| Compound | Space group | Method | Result |
|---|---|---|---|
| KCu2F5 | I4/mmm | r2SCAN meta-GGA | ΔHf -2.11 eV per atom |
| MnGeTe3 | Cc | r²SCAN+rVV10 | mean atomic volume 31.8 Å³ per atom |
| Cs2ZnBrF3 | Pnma | r²SCAN+rVV10 | total magnetic moment per atom 0.00 μ_B/atom |
| CsHgBi | Cmcm | DFT (PBE) | ΔHf -0.28 eV per atom |
| Sr2AlNbO6 (strontium aluminum niobate) | Fm-3m | r2SCAN meta-GGA | energy released on reacting with solid Si 1.16 eV per Si atom; first-stage gravimetric Si uptake capacity 13.3 % |
| K2CuMnF6 | I4/mmm | r²SCAN+U | highest magnetic moment on any atom 4.09 Bohr magnetons; net magnetization 0.34 T; min(E_non-FM) − EFM 2 meV per magnetic atom |
| NaLi2VO4 | Pmn21 | HSE06 hybrid DFT | calculated smallest direct gap 5.79 eV |
| GdAgSn2 | P4/mmm | r2SCAN meta-GGA | mean atomic volume 23.7 Å³ per atom |
| BaCrS2 | P4/nmm | r2SCAN meta-GGA | calculated density 4.32 g/cm3; signed distance to the hull of all other phases (positive above) 14 meV atom⁻¹; E_coh 4.52 eV per atom; electronic DOS g(EF) 0.09 per eV per atom |
| FeI3 (ferric iodide) | R-3 | r²SCAN+U+rVV10 | mean atomic volume 35.2 Å³ per atom |
| AgCaTeF | P4/nmm | HSE06 hybrid DFT | calculated band gap 2.31 eV |
| Li3YCrN3 | R-3 | r2SCAN meta-GGA | mean atomic volume 10.6 Å³ per atom |
| NaLaScNbO6 | C2/m | r2SCAN meta-GGA | calculated density 5.15 g/cm3; signed distance to the hull of all other phases (positive above) -11 meV atom⁻¹; E_coh 6.56 eV per atom |
| KYbO2 | R-3m | the Hubbard-I limit (on PBEsol, with multiplets scaled to measurement) | rare-earth valence (Hubbard-I) 3; energy to transfer an electron from the filled bands into the 4f shell 4.0 eV |
| ThFeH3 | Cmcm | DFT (PBEsol) | calculated band gap 0.00 eV |
| LiNiPd2 | Fm-3m | r2SCAN meta-GGA | mean atomic volume 13.1 Å³ per atom |
| Rb2AgH3 | P21/c | r2SCAN meta-GGA | mean atomic volume 23.2 Å³ per atom |
| K3Fe8F24 | Pm-3m | r²SCAN+U+rVV10 | total magnetic moment per atom 0.09 μ_B/atom |
| SbOCl4 | P1 | r²SCAN+D3 | calculated band gap 2.28 eV |
| BaC2O4F2 | Ccce | r2SCAN meta-GGA | mean atomic volume 13.6 Å³ per atom |
| Li2CrAs2 | I-42d | DFT (PBE) | total magnetic moment per atom 0.40 μ_B/atom |
| Fe3Pt | R-3m | r2SCAN meta-GGA | calculated density 11.52 g/cm3; E_coh 5.07 eV per atom; electronic DOS g(EF) 0.51 per eV per atom |
| Ru3Rh5 | Cmmm | DFT (PBE) | mean atomic volume 13.9 Å³ per atom |
| Ag3VO4 (silver orthovanadate) | P1 | HSE06 hybrid DFT | calculated smallest direct gap 3.03 eV |